First-principles data

Q: What does DFT (r2SCAN) give for HfCo2Si (Cmcm, #63)?
A: The enthalpy of formation is -0.59 eV/atom.

Task: estimate the DFT (r2SCAN) result for Pd22Se3 (C222, #21).
Answer: atomic volume 16.5 Å³ per atom

Task: estimate the r2SCAN+rVV10 result for B4As3P (Pmn21, #31).
Answer: density 4.75 g/cm3, energy above the lowest-energy combination of other phases 24 meV/atom and cohesion energy 4.94 eV/atom

Task: estimate the hybrid DFT (HSE06) result for diiron trioxide (Cmc21, #36).
Answer: atomic volume 15.9 Å³ per atom
Measurements on Fe2O3 (R-3c) find a volume of 10.04 Å³/atom (diffraction).

Task: estimate the the study of adsorption in HSE06 (starting from r2SCAN's structures) result for the (0001) surface plane of Hf3C2P2 (P-3m1, #164).
Answer: E_ads(H) from HSE06 -0.36 eV

Task: estimate the r2SCAN+rVV10 result for BiSnRh4 (Pmn21, #31).
Answer: bulk modulus B 187 GPa

Task: estimate the hybrid DFT (HSE06) result for Nb4Mg5O15 (P1, #1).
Answer: computed E_gap 4.75 eV

Task: estimate the hybrid DFT (HSE06) result for TiCs2Te3 (C2/m, #12).
Answer: computed E_gap 1.44 eV

Q: What does r2SCAN+D4 give for SbTeO3Cl (Pnma, #62)?
A: The net spin moment is 0.00 μB/atom.

Q: What does the study of a defect (r2SCAN, against HSE06's band edges) give for Be_Al in AlZnAsS (R3m, #160)?
A: The dopant formation energy at mid-gap is 0.48 eV.

Task: estimate the hybrid DFT (HSE06) result for Al2InScO6 (P-3m1, #164).
Answer: computed E_gap 4.69 eV

Q: What does DFT (r2SCAN) give for Y5BaSb2Te4 (P4/mmm, #123)?
A: The enthalpy of formation is -1.53 eV/atom.